Calculated properties

Compound & Space group & System & lab value & Theory & Remark & Result \\
\hline
AgCuTi$_{2}$ & No. 156 & - & - & SevenNet-0 (machine-learned potential) & - & lowest ω$_{opt}$(Γ) (< 0 if imaginary) 66.91 cm^-1 \\
theta-Al$_{2}$Cu & - & - & - & RPBE & - & average DOS within approximately ±0.2 eV of the Fermi level 0.337 states/eV per atom \\
TiAl$_{3}$ & No. 123 & - & TiAl3 (I4/mmm): formation enthalpy -147.7 kJ/mol (298 K, direct reaction calorimetry) & r2SCAN & - & formation energy from the elements -0.18 eV/atom \\
rutile MgF2 & P42/mnm & +1% uniaxial strain along [001] & - & PBE+D3(BJ) & - & harmonic mean of the directional hole effective masses 3.024 m0; ΔE vs. the undeformed cell 0.425 meV per atom; longitudinal stress in uniaxial tension (+) or compression (−) 1.601 GPa \\
rutile GeO$_{2}$ & No. 136 & +1% (001) biaxial strain & unstrained GeO2 (P42/mnm): C44 161.5 GPa (single crystal, ultrasonics); unstrained GeO2 (rutile structure, P42/mnm): C33 599.4 GPa (298 K); unstrained GeO2 (rutile, P42/mnm): Poisson's ratio 0.256 (293 K, Hill average of single-crystal elastic constants, ultrasonic pulse), longitudinal speed of sound 8.56 km/s (293 K, Hill average of single-crystal elastic constants, ultrasonic pulse) & PBEsol & - & C$_{33}$ 539.2 GPa; C$_{44}$ 135.7 GPa; ΔE vs. the undeformed cell 1.862 meV per atom; ⟨σ$_{∥}$⟩ (tension positive) 3.372 GPa; polycrystalline Poisson's ratio ν (Hill average) 0.244; v$_{L}$ (polycrystal) 7.917 km s⁻¹ \\
CuAu-ordered InGaP2 & P-4m2 & +2% biaxial strain in the (001) plane, other dimensions held & - & rSCAN & - & harmonic mean of the directional hole effective masses 0.177 m0; ΔE vs. the undeformed cell 9.483 meV per atom; ⟨σ$_{∥}$⟩ (tension positive) 3.152 GPa \\
Sc$_{2}$AsP & No. 123 & - & - & LDA & - & aggregate shear-wave velocity V$_{S}$ 3.825 km s⁻¹; elastic Debye temperature θ$_{D}$ 477.8 K \\
Pt2CuAl & P3m1 & - & - & PBEsol & - & average DOS within approximately ±0.2 eV of the Fermi level 0.375 states/eV per atom; average band velocity magnitude at E$_{F}$ 6.170 10⁵ m/s; Hill-averaged shear modulus G$_{H}$ 77.24 GPa; Young's modulus (Voigt–Reuss–Hill average) 205.9 GPa; C$_{11}$ 323.2 GPa; C$_{12}$ 154.6 GPa \\
wurtzite ZnSe & - & - & band gap 2.8 eV (wurtzite) & r²SCANh & - & computed min. direct gap 2.629 eV \\
Nb$_{2}$CSn MAX phase & - & - & - & r2SCAN & - & volume per atom 15.9 Å³ per atom \\
Hf$_{4}$Ni$_{4}$SnGe$_{3}$ & No. 215 & - & - & PET-OMAD-S (machine-learned potential) & - & bulk modulus B 140 GPa \\
InBP2 & P3m1 & - & - & PBEsol & - & volume per atom 17.7 Å³ per atom \\
WMoCSi & No. 25 & - & - & SevenNet-0 (machine-learned potential) & doubtful: it relaxed to a cell whose proportions differ from the given one's by over 8% & Hill-averaged shear modulus G$_{H}$ 60.03 GPa; Young's modulus (Voigt–Reuss–Hill average) 166.3 GPa; polycrystalline Poisson's ratio ν (Hill average) 0.385; v$_{L}$ (polycrystal) 5.658 km s⁻¹; aggregate shear-wave velocity V$_{S}$ 2.444 km s⁻¹; elastic Debye temperature θ$_{D}$ 347.7 K \\
2H-SiC & P63mc & - & SiC (3C, F-43m): smallest direct gap 5.8 eV (X5v-X1c critical point transition, assigned with band calculation, reflectivity) & GW (G0W0@PBE) & - & computed min. direct gap 4.995 eV \\
TiV2B6 & R-3m & - & - & PBEsol & - & average DOS within approximately ±0.4 eV of the Fermi level 0.343 states/eV per atom; Hill-averaged shear modulus G$_{H}$ 262.4 GPa; Young's modulus (Voigt–Reuss–Hill average) 603.2 GPa; highest zone-center phonon frequency of the computed cell 944.4 cm^-1; E$_{mix}$ (ref. TiB$_{2}$ and VB$_{2}$, both P6/mmm) 4.352 meV per atom; polycrystalline Poisson's ratio ν (Hill average) 0.149 \\
WMoRhAl5 & #123 & - & - & PBE & - & average DOS within approximately ±0.2 eV of the Fermi level 0.738 states/eV per atom \\